Q: What does r2SCAN meta-GGA give for P_S in BaCu3S3 (space group R-3, No. 148) (1-in-12 replacement)?
A: The substitutional energy is 1.42 eV.

Q: What does r²SCAN+SOC give for a neutral Ge vacancy (site 1 of 5) in Sn2Ge5Se2Te5 (space group Cm) (42-atom cell, from the pure elements) (remark: doubtful: it includes the strain energy of another functional's geometry)?
A: The E_f is 0.31 eV.

Q: What does DFT (PBEsol) give for Nb4RhPt3 (space group P4/mmm, No. 123)?
A: The volume per atom is 15.7 A^3/atom.

Q: What does OFR2 give for Ga5SnP2As2Sb2 (space group Cm, No. 8) (well-separated dopants) (remark: doubtful: it includes the strain energy of another functional's geometry)?
A: The defect pairing energy (negative when pairing is favourable) is -0.201 eV.

Task: estimate the r2SCAN meta-GGA result for Pt2SeS (space group P4/mmm).
Answer: transverse sound velocity vt of the polycrystalline aggregate 1.797 km s⁻¹ and Debye temperature derived from elastic moduli 235.0 K

Task: estimate the DFT (PBEsol) result for a MgTe(100) slab (space group P42/mnm, No. 136) (3.9 Å thin film).
Answer: ionization energy 5.76 eV

Task: estimate the HSE06 hybrid DFT result for a Zr2ZnIn(100) slab (space group I4/mmm, No. 139) (8.7 Å thin film).
Answer: work function φ 3.84 eV

Task: estimate the DFT-LDA result for Si_Ga (site 1 of 6) in Ga2NP (space group Cm, No. 8) (1-in-12 replacement) (remark: doubtful: it includes the strain energy of another functional's geometry).
Answer: substitutional energy 0.33 eV

Task: estimate the r2SCAN meta-GGA result for neutral Ir_Sc (next to 4 Ir, 4 Pd and 6 Sc) in Sc4IrPd3 (space group P4/mmm, No. 123) (32-atom supercell).
Answer: electronic DOS in a window of about ±0.4 eV centered on the Fermi energy 0.606 states/eV per atom

Task: estimate the PET-OMat-S (machine-learned potential) result for Nb10FeCo (space group I4/mmm, No. 139).
Answer: shear modulus (VRH average) 25.84 GPa, VRH Young's modulus 73.96 GPa, largest normal-mode wavenumber at the simulation cell's Brillouin-zone center 235.3 cm^-1, excess enthalpy over a mechanical mixture of P4/mmm Nb5Fe and P4/mmm Nb5Co 3.357 meV/atom, polycrystalline Poisson's ratio ν (Hill average) 0.431 and longitudinal wave velocity of the polycrystalline aggregate 5.030 km s⁻¹

Q: What does MS-B86bl give for As_Te (site 1 of 4) in Cd5Hg3Se4Te4 (space group Pm, No. 6) (1-in-8 replacement) (remark: doubtful: it includes the strain energy of another functional's geometry)?
A: The substitutional energy is 1.50 eV.

Task: estimate the HSE06 hybrid DFT result for neutral La_Cu in La4CuZn (space group P4/mmm, No. 123) (24-site supercell, all Δμ = 0 relative to the elemental phases) (remark: doubtful: it includes the strain energy of another functional's geometry).
Answer: E_f 1.09 eV

Task: estimate the DFT (PBEsol) result for a neutral Ca interstitial in CaLa5Au6 (space group C2/m) (24-atom cell, from the pure elements).
Answer: E_f 1.75 eV

Task: estimate the optB88-vdW result for Pt_Cu in wurtzite-stannite MgCu2SiS4 (dopant: Pt, 25%).
Answer: calculated largest Eg near the Fermi energy 1.873 eV and calculated energy gap between occupied and unoccupied states 0.000 eV
Measurements on undoped MgCu2SiS4 (Pmn21) find a band gap of 3.2 eV (powder, UV/Vis/NIR diffuse reflectance).

Task: estimate the HSE12s result for a Rh8Pt(100) slab (space group I4/mmm, No. 139) (8.1 Å thin film).
Answer: work function φ 4.24 eV

Q: What does HSE06 hybrid DFT give for Mn2Pd3 (space group I4/mmm, No. 139) (remark: not the ground state)?
A: The calculated bandgap is 0.00 eV.

Q: What does HSE06 hybrid DFT give for a Mg8SiSn3(111) slab (space group Pm-3m, No. 221) (7.7 Å thin film)?
A: The surface energy is 0.51 J m-2.

Q: What does SOGGA give for Sc3Te4 (space group C2/m, No. 12) (remark: doubtful: it includes the strain energy of another functional's geometry)?
A: The heat of formation is -1.21 eV atom⁻¹.

Q: What does r2SCAN meta-GGA give for a neutral Sr vacancy in SrAl12 (space group I4/mmm) (52-atom cell, Al-rich)?
A: The E_f is 1.80 eV.

Q: What does r2SCAN meta-GGA give for neutral Va_Zn in CdHgZn2Se4 (space group Pmm2, No. 25) (32-site supercell, all Δμ = 0 relative to the elemental phases)?
A: The E_f is 3.49 eV.

Q: What does PET-OMat-S (machine-learned potential) give for Mg6W3O14N (space group P1) (far pair)?
A: The defect pairing energy (negative when pairing is favourable) is 0.340 eV.

Task: estimate the DFT (PBEsol) result for a La5Ga2(110) slab (space group Ibam, No. 72) (14.0 Å thin film).
Answer: surface energy 0.91 J m-2

Task: estimate the GW (G0W0@PBEsol) result for an orthorhombic-I HfO2(010) slab (space group Pbca, No. 61) (10.0 Å thin film).
Answer: calculated bandgap 5.77 eV
Measurements on bulk HfO2 (phase not stated) find a band gap of 5.65 eV (indirect).

Task: estimate the vdW-DF-C09 result for HfZr3Bi4 (space group Pmmn, No. 59).
Answer: electronic DOS in a window of about ±0.4 eV centered on the Fermi energy 0.598 states/eV per atom